First-principles data

When tetragonal MgNiO2 [P4/m] is calculated with HSE06, the volume is 9.2 Å³/atom.

We ran r²SCAN on hexagonal Ni2Rh2As5 [P-6m2] and found that its volume is 16.3 Å³/atom.

We ran r²SCAN on monoclinic LiLa2YTa2O8F4 [C2/c] and found that its volume is 13.2 Å³/atom.

We ran r²SCAN on tetragonal MoO(PO4) [P4/n] and found that its volume is 11.8 Å³/atom. Experiment gives MoO(PO4) (Cc) a volume of 12.23 Å³/atom (300 K, diffraction).

We ran r²SCAN on orthorhombic SrYScO4 [Pnma] and found that its volume is 13.4 Å³/atom.

We ran r²SCAN on YOs2B2 [P4/nmm] and found that its volume is 13.4 Å³/atom.

When orthorhombic BeHfTe [Cmcm] is calculated with r2SCAN+rVV10, the volume is 20.0 Å³/atom.

When trigonal LaCu3As2 [P-3m1] is calculated with r²SCAN, the volume is 17.4 Å³/atom.

When trigonal Mg6Zr2C [P-3m1] is calculated with r²SCAN, the volume is 21.2 Å³/atom.

We ran r²SCAN on Rb2PtTeO5 [Cmcm] and found that its volume is 15.8 Å³/atom.

When triclinic Sr24HfOsW6N32 [P1] is calculated with r2SCANh, the volume is 18.8 Å³/atom.

When orthorhombic YNiIn2 [Cmcm] is calculated with r²SCAN, the volume is 20.6 Å³/atom.

We ran r²SCAN on hexagonal Sc2Nb2AlC2Cl [P-6m2] and found that its volume is 14.9 Å³/atom.

We ran r²SCAN on monoclinic Ba2TaN3 [C2/c] and found that its volume is 20.3 Å³/atom.

When rhombohedral KSnP [R3m] is calculated with HSE06+D3, the volume is 27.7 Å³/atom.

When tetragonal CoNi3Si8 [I4/mmm] is calculated with r²SCAN, the volume is 12.7 Å³/atom.

When orthorhombic InNHF [Pca2_1] is calculated with HSE06+D3, the volume is 11.1 Å³/atom.

When rhombohedral NaLi2In3Rh4F24 [R-3] is calculated with r²SCAN, the volume is 12.6 Å³/atom.

We ran r²SCAN on orthorhombic Mn4FeCo3 [Immm] and found that its volume is 12.1 Å³/atom.

We ran r²SCAN on orthorhombic LaSmAl2O6 [Pmn2_1] and found that its volume is 10.7 Å³/atom.

We ran HSEsol on trigonal KCuIn2O4 [P-3m1] and found that its volume is 13.7 Å³/atom.

When orthorhombic Rb3Al2AsSe3 [Pnma] is calculated with r2SCAN+rVV10, the volume is 31.1 Å³/atom.

When Ga4Al2O9 [C2/m] is calculated with HSE06, the volume is 10.2 Å³/atom.

When tetragonal NdRuHgSi [P4/nmm] is calculated with r²SCAN, the volume is 22.0 Å³/atom.

When hexagonal Rb5NaAl3O3(BO3)3 [P-6] is calculated with r²SCAN, the volume is 17.4 Å³/atom.

We ran r²SCAN on monoclinic SrCuSi [P2_1/c] and found that its volume is 22.6 Å³/atom.

When monoclinic CuScW2O8 [C2/c] is calculated with r²SCAN, the volume is 11.4 Å³/atom.

When BeAl15Hf7AsO40 [P1] is calculated with r2SCAN0, the volume is 10.8 Å³/atom.

When trigonal Ca3Ga3Ge2SbO14 [P321] is calculated with r²SCAN, the volume is 12.7 Å³/atom.

We ran r²SCAN on triclinic BaBiO3 [P-1] and found that its volume is 17.0 Å³/atom. In the lab, BaBiO3 (C2/m) shows a volume of 16.51 Å³/atom (diffraction).

When triclinic Ti9O2N8 [P-1] is calculated with r²SCAN, the volume is 9.8 Å³/atom.

We ran r2SCAN+rVV10 on rhombohedral Bi3IrSi4Te12 [R3] and found that its volume is 31.7 Å³/atom.